HSE06 gives Cu2ZnSnS4 (I-42m) (+2.25% uniaxial strain along [100], other dimensions held) a calculated smallest direct gap of 1.174 eV, a total energy per atom referenced to zero strain of 3.016 meV atom⁻¹ and a tension-positive uniaxial stress of 2.115 GPa.
HISS+SOC predicts that monoclinic ScAlPAs (Cm) has a calculated smallest direct gap of 2.518 eV.
r²SCANh+SOC gives rhombohedral Cd₄SnTe₅ (R3m) a calculated smallest direct gap of 1.357 eV.
HSE06+D3 gives orthorhombic CSe₂ (Cmce) a calculated smallest direct gap of 3.283 eV.
M06-SX predicts that wurtzite GaN (P63mc) (+3% shear strain between [0001] and [1-100]) has a calculated smallest direct gap of 3.508 eV. Experimentally, unstrained GaN (wurtzite, P63mc) has a band gap of 3.45 eV (298 K).
MS1 gives rhombohedral Ba₂BiNbO₆ (R3̄) (+2% biaxial strain in the (0001) plane) a calculated smallest direct gap of 2.341 eV. Experimentally, Ba2BiNbO6 (double perovskite, R-3) has a smallest direct gap of 3.24 eV (film, UV-vis transmission and reflection).
GW (G0W0@r²SCAN) predicts that cubic InCdF₃ (Pm3̄m) has a calculated smallest direct gap of 5.601 eV.
M06 predicts that tetragonal LiZnNO₄ (I4̄) has a calculated smallest direct gap of 7.711 eV.